Simulation summary

1. rhombohedral Rb₃Ac₂Ta₃O₁₂ [R3, rhombohedral]: HSE06 calculated bandgap 4.98 eV
2. orthorhombic LaMn₂Ni₃ [Amm2, orthorhombic]: r2SCAN formation energy -0.20 eV/atom
3. trigonal Ti₃HC₂O₂ [P3̄m1, trigonal]: PBE mass density 4.34 g/cc, energy relative to competing phases 49 meV atom⁻¹, crystal binding energy relative to isolated atoms 6.55 eV/atom, electronic density of states at the Fermi level N(EF) 0.15 per eV per atom
4. orthorhombic ScMo₂Fe₆Ga₄ [Immm, orthorhombic]: r2SCAN mass density 7.78 g/cc, crystal binding energy relative to isolated atoms 4.34 eV/atom, electronic density of states at the Fermi level N(EF) 0.602 per eV per atom
5. monoclinic Li₃TaO₄ [P2/c, monoclinic]: r2SCAN calculated bandgap 5.13 eV; vs observed: Li3TaO4 (alloy, Fm-3m): band gap = 4.65 eV
6. tetragonal Lu₂AsO₂ [I4/mmm, tetragonal], no spin: r2SCAN formation energy -2.89 eV/atom
7. cubic LiTaFe₂H₆ [Fm3̄m, cubic]: r2SCAN formation energy -0.01 eV/atom
8. hexagonal CaSO₄ [P6₄22, hexagonal]: PBE mass density 2.47 g/cc, energy relative to competing phases -206 meV atom⁻¹, crystal binding energy relative to isolated atoms 5.09 eV/atom; vs observed: density = 2.61 g/cm³ (soluble anhydrite, 298 K); CaSO4 (Cmcm): cohesive energy = 2887.8 kJ/mol (298 K, standard enthalpy of atomisation)